Calculated properties

AlGaN₂ (R3̄m), P = 8 GPa | r2SCAN | change in volume -2.853 %
Al4BSb5 (R3m) | SevenNet-0 (machine-learned potential) | bulk modulus 51 GPa
MoZrSe₃Te (P3m1), P = 4 GPa | PBEsol+DMFT | largest lasting moment of a d shell in the paramagnet 0.000 μB | largest instantaneous moment of a d shell 1.776 μB | mass enhancement of the quasiparticles 1.003
Nb (Fddd), (010) plane strained biaxially by +1.5% | GFN1-xTB (tight binding) | volume 19.6 Å³/atom; vs experiment: unstrained Nb (Im-3m): volume 17.98 Å³/atom (diffraction)
AlW₈C₃ (P422) | HSE06 (remark: doubtful: the cell and its end members may not have kept one structure) | energy of mixing from W2Al and W2C in the I4/mcm structure 80.71 meV/atom
AlGa3TiO8 (Cm), at 5 GPa | HSE06 | calculated band gap 4.38 eV
AuAg₃Ca₄P₄ (Imm2) | HSE06 | formation energy -0.84 eV/atom
GaHf₂ (I4/mcm) | r2SCAN+rVV10+SOC | density of states within about 0.2 eV of the Fermi level 0.865 states/eV per atom
Ca₃STe₂ (I4/mmm) | MVS | hole mass (harmonic mean over directions) 0.399 m_e
BiSnPd₄ (F4̄3m), at the lattice parameters of Ag₄SnBi | r2SCAN | density of states within about 0.2 eV of the Fermi level 1.063 states/eV per atom
Fe₄Y₂SiGe₃ (Amm2) | PBEsol | density of states within about 0.4 eV of the Fermi level 0.949 states/eV per atom | shear modulus (Hill average) 62.03 GPa | Young's modulus (Hill average) 162.8 GPa | highest zone-centre vibration of the computed cell 404.5 cm⁻¹ | largest spin moment on one atom 0.434 μB | energy of mixing from YFe2Ge2 and YFe2Si2 in the I4/mmm structure -0.941 meV/atom
Al₂Ga₂N₃P (Cm) | PBEsol | formation energy -0.62 eV/atom
NiRh₂W (I4/mmm) | HSE06 | density of states within about 0.2 eV of the Fermi level 0.537 states/eV per atom | mean Fermi velocity 4.968 10⁵ m/s
beta-Mo₂HfO₈ (C2/c), (001) plane strained biaxially by +2% | PBEsol (remark: without LO-TO splitting) | highest zone-center phonon frequency 1005 cm-1
AlNbTiN (P6̄m2) | HSE06 | calculated band gap 0.00 eV
SnRhAgS₄ (Imma) | PBEsol | calculated band gap 0.57 eV